Relaxed structures from a DFT study of Zn on Ga's site in Ga2O3 (R-3c)

They can include metastable forms, forms that only their symmetry keeps from distorting, and reference structures, such as a clean host or a free molecule. Many lattices were held, and may come from another functional.

A supercell with the defect (31 Ga, 48 O and 1 Zn atoms, charge +1, net moment 2 μB), relaxed in r2SCAN:
80
Lattice="-4.9964 -8.6539 0 -9.9927 0 0 -4.9964 -2.8846 -8.9768" pbc="T T T"
Ga -14.99 -8.654 -8.696
Ga -10.001 -8.643 -8.684
Ga -12.475 -4.325 -8.687
Ga -7.498 -4.34 -8.685
O -14.004 -10.096 -7.856
O -16.732 -8.778 -7.862
O -11.733 -8.787 -7.85
O -14.227 -7.077 -7.859
O -9.237 -7.078 -7.854
O -11.505 -5.771 -7.858
O -6.505 -5.769 -7.852
O -9.234 -4.456 -7.855
O -11.738 -2.749 -7.852
O -8.99 -10.068 -7.847
O -14.213 -4.489 -7.845
O -6.767 -2.753 -7.845
Ga -12.482 -7.21 -7.028
Ga -7.5 -7.205 -7.028
Ga -9.996 -2.891 -7.029
Zn -4.997 -2.884 -6.991
Ga -17.473 -10.084 -6.446
Ga -12.508 -10.088 -6.44
Ga -14.99 -5.789 -6.44
Ga -9.993 -5.768 -6.439
O -15.746 -10.226 -5.614
O -10.771 -10.223 -5.572
O -13.253 -8.522 -5.611
O -8.248 -8.524 -5.612
O -15.972 -7.215 -5.611
O -10.974 -7.211 -5.609
O -13.251 -5.903 -5.613
O -8.251 -5.899 -5.61
O -10.754 -4.199 -5.611
O -5.749 -4.22 -5.569
O -13.464 -2.866 -5.571
O -8.482 -2.881 -5.612
Ga -14.99 -8.655 -4.778
Ga -9.974 -8.631 -4.775
Ga -12.48 -4.354 -4.773
Ga -7.527 -4.321 -4.773
Ga -12.495 -7.221 -4.195
Ga -7.487 -7.211 -4.196
Ga -9.999 -2.878 -4.197
Ga -4.998 -2.884 -4.147
O -11.507 -8.664 -3.375
O -6.51 -8.651 -3.365
O -14.23 -7.342 -3.363
O -9.229 -7.34 -3.366
O -11.737 -5.645 -3.365
O -6.731 -5.632 -3.372
O -9.014 -4.321 -3.366
O -4.012 -4.333 -3.364
O -11.741 -3.012 -3.375
O -6.743 -3.013 -3.363
O -9.24 -1.31 -3.365
O -4.233 -1.306 -3.362
Ga -9.993 -5.77 -2.55
Ga -4.992 -5.775 -2.537
Ga -7.503 -1.443 -2.538
Ga -2.492 -1.438 -2.538
Ga -14.99 -8.654 -1.947
Ga -9.987 -8.658 -1.942
Ga -12.496 -4.33 -1.942
Ga -7.493 -4.321 -1.942
O -13.249 -8.788 -1.118
O -8.248 -8.784 -1.117
O -10.748 -7.085 -1.127
O -5.753 -7.083 -1.117
O -13.475 -5.774 -1.119
O -8.477 -5.768 -1.128
O -10.751 -4.462 -1.128
O -5.752 -4.459 -1.125
O -8.256 -2.753 -1.122
O -3.256 -2.757 -1.124
O -10.977 -1.44 -1.117
O -5.979 -1.443 -1.124
Ga -12.485 -7.217 -0.309
Ga -7.493 -7.204 -0.309
Ga -10 -2.887 -0.314
Ga -4.996 -2.885 -0.294

A supercell with the defect (63 Ga, 96 O and 1 Zn atoms, charge +1, net moment 2 μB), relaxed in r2SCAN:
160
Lattice="9.9927 -5.7693 -4.4884 0 11.5386 -4.4884 9.9927 5.7693 4.4884" pbc="T T T"
Zn 9.993 5.769 -6.994
Ga 9.993 2.867 -6.443
Ga 7.479 7.22 -6.443
Ga 12.505 7.22 -6.441
O 9.234 -1.572 -5.61
O 11.732 0.13 -5.61
O 9.009 1.44 -5.612
O 6.736 2.757 -5.61
O 11.73 2.753 -5.609
O 9.24 4.435 -5.57
O 6.511 5.774 -5.61
O 11.524 5.784 -5.568
O 4.24 7.083 -5.611
O 9.217 7.086 -5.575
O 14.234 7.082 -5.612
O 6.735 8.785 -5.613
O 11.737 8.782 -5.609
Ga 9.992 0.001 -4.783
Ga 7.464 4.331 -4.77
Ga 12.503 4.299 -4.769
Ga 4.997 8.654 -4.782
Ga 10.011 8.678 -4.769
Ga 14.988 8.653 -4.782
Ga 9.983 -2.873 -4.2
Ga 7.494 1.439 -4.198
Ga 12.489 1.433 -4.19
Ga 4.989 5.776 -4.19
Ga 14.993 5.771 -4.198
Ga 2.513 10.1 -4.199
Ga 7.493 10.098 -4.197
Ga 12.499 10.099 -4.19
Ga 17.482 10.082 -4.201
Ga 9.994 5.768 -4.15
O 10.996 -4.295 -3.358
O 8.251 -3.019 -3.362
O 13.24 -3.012 -3.37
O 10.749 -1.311 -3.366
O 8.478 0.001 -3.368
O 13.475 -0.002 -3.364
O 5.756 1.313 -3.369
O 10.75 1.311 -3.365
O 15.747 1.312 -3.364
O 3.256 3.015 -3.364
O 8.258 3.018 -3.374
O 13.245 3.011 -3.363
O 5.978 4.333 -3.364
O 10.977 4.321 -3.36
O 15.971 4.328 -3.37
O 3.254 5.64 -3.364
O 8.248 5.642 -3.362
O 13.244 5.643 -3.373
O 0.763 7.348 -3.367
O 5.753 7.343 -3.365
O 10.753 7.345 -3.361
O 15.746 7.342 -3.368
O 8.477 8.647 -3.376
O 3.483 8.655 -3.365
O 13.475 8.654 -3.365
O 18.474 8.656 -3.361
O 0.774 9.938 -3.358
O 5.755 9.966 -3.368
O 10.755 9.965 -3.363
O 15.746 9.965 -3.366
O 3.253 11.672 -3.361
O 8.253 11.667 -3.369
O 13.25 11.67 -3.365
O 18.208 11.67 -3.359
O 10.976 12.981 -3.364
O 15.975 12.972 -3.371
Ga 7.495 -1.439 -2.543
Ga 12.486 -1.435 -2.535
Ga 4.997 2.884 -2.543
Ga 9.995 2.879 -2.53
Ga 14.99 2.886 -2.544
Ga 2.505 7.212 -2.536
Ga 7.489 7.213 -2.532
Ga 12.494 7.216 -2.53
Ga 17.484 7.211 -2.543
Ga 4.999 11.537 -2.544
Ga 9.993 11.539 -2.541
Ga 14.985 11.531 -2.535
Ga 4.999 -0.001 -1.952
Ga 17.488 4.331 -1.953
Ga 7.493 12.98 -1.952
Ga 9.992 0.001 -1.949
Ga 14.987 0 -1.948
Ga 2.499 4.329 -1.948
Ga 7.495 4.332 -1.937
Ga 12.486 4.324 -1.936
Ga 4.998 8.654 -1.949
Ga 9.995 8.653 -1.937
Ga 14.988 8.653 -1.949
Ga 12.491 12.979 -1.947
O 4.014 -1.441 -1.121
O 9.012 -1.444 -1.123
O 14.007 -1.444 -1.122
O 1.738 -0.131 -1.114
O 6.738 -0.131 -1.125
O 11.732 -0.131 -1.12
O 16.73 -0.13 -1.125
O 4.243 1.572 -1.123
O 9.234 1.573 -1.124
O 14.232 1.575 -1.121
O 19.23 1.571 -1.114
O 1.515 2.883 -1.124
O 6.515 2.882 -1.129
O 11.507 2.883 -1.117
O 16.502 2.889 -1.123
O 4.24 4.196 -1.121
O 9.236 4.198 -1.122
O 14.231 4.201 -1.128
O 6.736 5.901 -1.118
O 11.732 5.9 -1.121
O 16.729 5.901 -1.125
O 4.013 7.213 -1.119
O 9.01 7.211 -1.122
O 14.005 7.21 -1.123
O 6.739 8.525 -1.124
O 11.734 8.524 -1.117
O 4.237 10.225 -1.122
O 9.233 10.225 -1.126
O 14.233 10.226 -1.119
O 6.51 11.538 -1.125
O 11.507 11.539 -1.12
O 9.232 12.849 -1.122
O 6.737 14.553 -1.122
O 11.732 14.555 -1.123
O 9.009 15.869 -1.114
Ga 2.504 1.441 -0.312
Ga 7.496 1.44 -0.296
Ga 12.491 1.44 -0.293
Ga 17.486 1.449 -0.313
Ga 4.995 5.77 -0.294
Ga 9.993 5.769 -0.29
Ga 14.991 5.771 -0.296
Ga 7.494 10.097 -0.297
Ga 12.491 10.098 -0.294
Ga 9.988 14.419 -0.312
Ga 5 2.885 0.289
Ga 9.993 2.885 0.301
Ga 14.987 2.888 0.29
Ga 7.495 7.212 0.299
Ga 12.49 7.212 0.3
Ga 9.992 11.537 0.291
O 5.978 1.444 1.119
O 8.252 2.754 1.123
O 13.252 2.755 1.122
O 5.752 4.454 1.121
O 10.75 4.457 1.126
O 15.747 4.455 1.119
O 8.478 5.769 1.125
O 13.474 5.77 1.124
O 10.75 7.081 1.126
O 8.252 8.784 1.124
O 10.975 10.099 1.122
O 8.254 11.41 1.12
Ga 7.493 4.326 1.944
Ga 12.492 4.326 1.945
Ga 9.993 8.656 1.945
Ga 9.993 5.769 2.541

A supercell with the defect (31 Ga, 48 O and 1 Zn atoms, charge +1, net moment 2 μB), relaxed in HSE06:
80
Lattice="-4.9859 -8.6358 0 -9.9717 0 0 -4.9859 -2.8786 -8.9693" pbc="T T T"
Ga -14.95 -8.642 -8.681
Ga -9.958 -8.624 -8.671
Ga -12.448 -4.309 -8.673
Ga -7.484 -4.335 -8.668
O -8.925 -10.004 -7.879
O -16.661 -8.742 -7.851
O -14.172 -7.074 -7.867
O -9.213 -7.053 -7.851
O -11.486 -5.76 -7.851
O -13.96 -10.085 -7.85
O -11.69 -8.786 -7.843
O -6.487 -5.762 -7.843
O -14.194 -4.483 -7.815
O -9.215 -4.443 -7.844
O -6.741 -2.786 -7.796
O -11.707 -2.749 -7.841
Ga -12.436 -7.214 -7.029
Ga -7.484 -7.199 -7.034
Ga -9.978 -2.884 -7.026
Zn -4.938 -2.832 -7.036
Ga -17.447 -10.058 -6.456
Ga -14.929 -5.845 -6.481
Ga -12.478 -10.083 -6.426
Ga -9.977 -5.757 -6.433
O -15.723 -10.205 -5.607
O -10.74 -10.247 -5.57
O -13.221 -8.518 -5.608
O -8.238 -8.509 -5.606
O -15.936 -7.209 -5.61
O -10.95 -7.207 -5.611
O -13.225 -5.9 -5.61
O -8.25 -5.89 -5.6
O -10.739 -4.194 -5.602
O -13.459 -2.868 -5.578
O -8.473 -2.877 -5.597
O -5.778 -4.325 -5.475
Ga -14.957 -8.642 -4.778
Ga -9.958 -8.614 -4.771
Ga -12.47 -4.343 -4.786
Ga -7.602 -4.321 -4.727
Ga -12.469 -7.203 -4.187
Ga -7.474 -7.203 -4.196
Ga -10.009 -2.857 -4.186
Ga -4.984 -2.837 -4.108
O -11.481 -8.643 -3.377
O -6.499 -8.627 -3.36
O -14.199 -7.323 -3.363
O -9.208 -7.314 -3.36
O -11.715 -5.627 -3.373
O -6.706 -5.614 -3.391
O -4.025 -4.312 -3.384
O -11.731 -2.997 -3.366
O -6.735 -3 -3.353
O -9.225 -1.307 -3.359
O -9.016 -4.299 -3.346
O -4.22 -1.284 -3.347
Ga -9.982 -5.759 -2.546
Ga -4.972 -5.758 -2.535
Ga -7.489 -1.426 -2.537
Ga -2.483 -1.421 -2.529
Ga -14.953 -8.629 -1.941
Ga -9.966 -8.63 -1.925
Ga -12.462 -4.308 -1.947
Ga -7.473 -4.298 -1.912
O -13.219 -8.764 -1.116
O -8.226 -8.757 -1.105
O -10.729 -7.065 -1.122
O -5.74 -7.069 -1.117
O -8.449 -5.75 -1.13
O -13.44 -5.739 -1.148
O -10.726 -4.447 -1.133
O -5.74 -4.444 -1.122
O -8.241 -2.737 -1.11
O -3.25 -2.745 -1.123
O -10.95 -1.431 -1.112
O -5.961 -1.437 -1.121
Ga -12.471 -7.178 -0.305
Ga -7.472 -7.181 -0.313
Ga -9.985 -2.882 -0.336
Ga -4.983 -2.874 -0.295

A supercell with the defect (31 Ga, 48 O and 1 Zn atoms, charge +1, net moment 2 μB), relaxed in PBEsol:
80
Lattice="-5.0039 -8.667 0 -10.0078 0 0 -5.0039 -2.889 -8.9679" pbc="T T T"
Ga -15.013 -8.666 -8.679
Ga -10.014 -8.657 -8.663
Ga -12.496 -4.334 -8.665
Ga -7.508 -4.342 -8.664
O -16.756 -8.791 -7.853
O -14.026 -10.108 -7.846
O -8.997 -10.081 -7.843
O -11.75 -8.8 -7.841
O -14.25 -7.089 -7.849
O -9.252 -7.085 -7.843
O -11.519 -5.781 -7.848
O -6.514 -5.778 -7.843
O -14.236 -4.504 -7.842
O -9.25 -4.463 -7.846
O -11.757 -2.752 -7.843
O -6.782 -2.75 -7.84
Ga -12.502 -7.221 -7.028
Ga -7.51 -7.216 -7.028
Ga -10.012 -2.893 -7.029
Zn -5.005 -2.889 -6.997
Ga -17.504 -10.102 -6.429
Ga -12.523 -10.106 -6.424
Ga -15.013 -5.793 -6.425
Ga -10.008 -5.775 -6.422
O -15.77 -10.244 -5.608
O -10.786 -10.236 -5.563
O -13.271 -8.535 -5.603
O -8.259 -8.535 -5.606
O -15.998 -7.225 -5.604
O -10.993 -7.222 -5.601
O -13.27 -5.914 -5.607
O -8.262 -5.91 -5.602
O -10.768 -4.204 -5.603
O -5.758 -4.226 -5.561
O -13.484 -2.871 -5.561
O -8.498 -2.884 -5.605
Ga -15.013 -8.669 -4.783
Ga -9.989 -8.645 -4.778
Ga -12.5 -4.357 -4.777
Ga -7.536 -4.326 -4.779
Ga -12.515 -7.232 -4.181
Ga -7.498 -7.221 -4.183
Ga -10.013 -2.882 -4.185
Ga -5.004 -2.888 -4.142
O -11.525 -8.676 -3.366
O -6.518 -8.664 -3.362
O -14.253 -7.354 -3.359
O -9.244 -7.353 -3.362
O -11.756 -5.651 -3.361
O -6.743 -5.641 -3.364
O -9.024 -4.328 -3.362
O -4.015 -4.338 -3.36
O -11.757 -3.017 -3.367
O -6.752 -3.019 -3.36
O -9.255 -1.309 -3.361
O -4.243 -1.306 -3.356
Ga -10.008 -5.778 -2.555
Ga -4.998 -5.781 -2.54
Ga -7.514 -1.449 -2.543
Ga -2.498 -1.439 -2.542
Ga -15.013 -8.667 -1.937
Ga -10.004 -8.671 -1.93
Ga -12.514 -4.335 -1.93
Ga -7.503 -4.329 -1.931
O -13.268 -8.804 -1.117
O -8.261 -8.799 -1.117
O -10.766 -7.093 -1.125
O -5.759 -7.092 -1.116
O -13.495 -5.781 -1.119
O -8.49 -5.779 -1.127
O -10.764 -4.469 -1.126
O -5.758 -4.468 -1.122
O -8.267 -2.759 -1.124
O -3.26 -2.759 -1.12
O -10.997 -1.442 -1.116
O -5.991 -1.446 -1.12
Ga -12.507 -7.228 -0.313
Ga -7.503 -7.217 -0.312
Ga -10.013 -2.888 -0.319
Ga -5.004 -2.89 -0.301
